Calculated properties

Calculations on MnO2 (manganese dioxide) [Pnnm] (+1% uniaxial strain along [001]) with DFT-PBEsol yield a volume of 9.1 Å³/atom. When unstrained MnO2 (P42/mnm) is measured, the volume is 9.30 Å³/atom (diffraction). With PET-OMat-S+D3(BJ) (machine-learned potential), we obtain for Cd2MgTe3 [I-4m2] a volume of 34.1 Å³/atom. With rigid-ion Morse (force field), we obtain for Ba2ZrTiO6 [P4mm] (+3% biaxial strain in the (110) plane) (remark: doubtful) a volume of 14.4 Å³/atom. Calculations on In2ScAlO6 [P4/mmm] (at 10 GPa) with PET-OMAD-S (machine-learned potential) yield a volume of 10.7 Å³/atom. Calculations on WCoAs [P4/nmm] with DFT (LDA) yield a volume of 13.0 Å³/atom. With DFT-r2SCAN, we obtain for Ba2LaAg3O7 [Pmmm] a volume of 15.8 Å³/atom. With DFT-PBEsol, we obtain for HfN (hafnium mononitride) [P63/mmc] (started as P63/mmc) a volume of 11.3 Å³/atom. In experiments on HfN (Fm-3m), the volume is 11.53 Å³/atom (diffraction). With PET-OMat-S (machine-learned potential), we obtain for TiCu [P-6m2] a volume of 14.4 Å³/atom. Measurements on TiCu (P4/mmm) find a volume of 14.08 Å³/atom (diffraction). Calculations on GeSi3C3Sn [P3m1] with GFN1-xTB (tight binding) yield a volume of 14.3 Å³/atom. Calculations on Li2AuGe [F-43m] (at 1.5 GPa) with DFT-PBEsol yield a volume of 14.2 Å³/atom. Experiment gives Li2AuGe (F-43m) at ambient pressure a volume of 14.68 Å³/atom (diffraction). Calculations on α-cristobalite-like carbon dioxide with DFT-PBEsol yield a volume of 7.5 Å³/atom. In the lab, CO2 (Pa-3) shows a volume of 14.82 Å³/atom (150 K, diffraction). With DFT-PBEsol, we obtain for Bi2RuFeO6 [C2/m] a volume of 12.1 Å³/atom. Calculations on La7Ni3 [P63mc] with PET-OMAD-S (machine-learned potential) yield a volume of 26.4 Å³/atom. In the lab, it shows a volume of 28.83 Å³/atom (diffraction). With MS2, we obtain for CoNi3Ge2Si2 [Pm] a volume of 12.3 Å³/atom. With DFT-PBEsol, we obtain for Pb2LaTaO6 [C2/m] a volume of 15.3 Å³/atom. With DFT-PBE, we obtain for CaFe2PbO6 [P4/mmm] a volume of 11.3 Å³/atom. With DFT-PBEsol, we obtain for Co3Ni2Si10 [C2/m] (-2% uniaxial strain along [001]) a volume of 12.5 Å³/atom. Calculations on InBN2 [P-4m2] with SCAN yield a volume of 10.0 Å³/atom. With DFT (LDA), we obtain for Y2Ga2AlInN6 [P1] (+0.75% uniaxial strain along [001]) a volume of 13.3 Å³/atom. Calculations on AlGaPSb [Pm] with DFT-PBEsol yield a volume of 24.2 Å³/atom. Calculations on Ga3NPAs [P3m1] with PET-OMAD-S (machine-learned potential) yield a volume of 17.8 Å³/atom. With DFT-PBEsol, we obtain for C-type yttria (at 8 GPa) a volume of 14.0 Å³/atom. Measurements on Y2O3 (Ia-3) at ambient pressure find a volume of 14.87 Å³/atom (diffraction). With DFT-PBEsol, we obtain for IrPtCo2Cu2 [P3m1] (+0.5% uniaxial strain along [0001]) a volume of 12.5 Å³/atom. Calculations on KLiTa2O6 [R3] with SevenNet-0+D3(BJ) (machine-learned potential) yield a volume of 12.3 Å³/atom. Calculations on MnCoNi2 [Pmmm] (+1.5% uniaxial strain along [010]) with PET-OMat-S (machine-learned potential) yield a volume of 11.4 Å³/atom. With DFT-PBE, we obtain for Sr2OCl2 [Cmmm] (at 1.5 GPa) a volume of 23.7 Å³/atom. Calculations on BiAlO3 [R3m] with MACE-MPA-0 (machine-learned potential) yield a volume of 11.7 Å³/atom. With DFT-r2SCAN, we obtain for Pb4C3Ge [P-4m2] (+2% biaxial strain in the (001) plane) a volume of 22.2 Å³/atom. With PBE+D3(BJ), we obtain for Sn2SSe2Te [P3m1] (at 8 GPa) (remark: doubtful: the k-mesh, or the interpolation on it, may be too coarse) a volume of 22.1 Å³/atom. Calculations on rhombohedral antimony with DFT-PBE yield a volume of 31.5 Å³/atom. Measurements on it find a volume of 30.21 Å³/atom (299 K, diffraction). Calculations on Cs2Pb2Cl3Br3 [P-4m2] with PET-OMAD-S (machine-learned potential) yield a volume of 38.0 Å³/atom. With DFT (LDA), we obtain for Fe2PtNi [Pmm2] (-0.5% biaxial strain in the (010) plane) a volume of 11.7 Å³/atom.